DFT results

In experiments on SmFeO3 (Pnma), the ordered moment is 3.692 μB (single crystal, for Fe, single-crystal neutron diffraction at 300 K). We ran optB86b-vdW on orthoferrite SmFeO3 in Pnma (remark: 4f moments left out) and found that its spin moment of Fe is 3.51 μB.
When TiS3 (P21/m) is measured, the highest zone-centre phonon is 556 cm⁻¹ (monoclinic, 300 K, Raman spectroscopy). We ran BEEF-vdW on TiS3 in P21/m (remark: without LO-TO splitting) and found that its highest zone-center phonon frequency is 558 cm⁻¹.
In experiments on AgBiP2S6 (P-1), the volume is 21.67 Å³/atom (293 K, diffraction). We ran optB86b-vdW on AgBiP2S6 in P-1 and found that its volume is 21.9 Å³ per atom.
In experiments on BaB6 (Pm-3m), the formation enthalpy is -79.6 kcal/mol (298 K). When barium hexaboride in Pm-3m is calculated with RPBE, the formation energy is -0.42 eV per atom.
We ran r²SCAN0 on Ba1 Gd2 O5 Zn1 in Pnma and found that its theoretical least direct gap is 5.66 eV.
Experiment gives FeF2 (P42/mnm) a = 4.7, c = 3.3 Å (rutile). When rutile iron(II) fluoride in P42/mnm is calculated with revPBE, the lattice constant a is 4.796 Å and the lattice constant c is 3.390 Å.
When C15 CePt2 is calculated with optB88-vdW, the spin moment of Ce is 0.78 μB.
In experiments on Ti3SiC2 (P63/mmc), the Debye temperature is 813 K (polycrystal, from elastic constants, resonant ultrasound spectroscopy). We ran HSE06 on titanium silicon carbide MAX phase and found that its Debye temperature is 849 K.
In the lab, TiSe2 (P-3m1) shows a C11 of 120 GPa and a C12 of 42 GPa. When 1T-titanium diselenide is calculated with rev-vdW-DF2, the isotropic shear modulus is 26.3 GPa, the isotropic Young's modulus is 64.4 GPa, the isotropic Poisson's ratio is 0.223, the elastic constant C11 is 113 GPa, the elastic constant C12 is 25.2 GPa and the elastic constant C13 is 16.5 GPa.
We ran vdW-DF3-opt2 on Ti2AlC MAX phase and found that its net magnetic moment is 0.00 μB per atom.
As measured, ZnCr2O4 (Fd-3m) has a volume of 10.32 Å³/atom (298 K, diffraction). We ran rev-vdW-DF2 on spinel zinc chromite and found that its volume is 10.3 Å³ per atom.
When Ca(OH)2 (P-3m1) is measured, the bulk modulus is 33 GPa. We ran BLYP on Ca(OH)2 in P-3m1 and found that its bulk modulus is 21 GPa.
Measurements on As1 Rb3 S11 Ta2 (Cc) find a volume of 25.67 Å³/atom (100 K, diffraction). When As1 Rb3 S11 Ta2 in Cc is calculated with revPBE (remark: it relaxed far from the starting structure), the volume is 33.1 Å³ per atom.
Measurements on BaS (Fm-3m) find a = 6.39 Å (rock salt). When rocksalt barium sulfide is calculated with BLYP, the lattice constant a is 6.536 Å.
When SrGa2O4 in P21/c is calculated with r²SCAN (remark: of the electrons alone, at long wavelengths), the refractive index is 1.78 and the birefringence is 0.0388.
In experiments on GeP (C2/m), the volume is 20.75 Å³/atom (90 K, diffraction). We ran r²SCANh on monoclinic germanium phosphide and found that its volume is 22.9 Å³ per atom.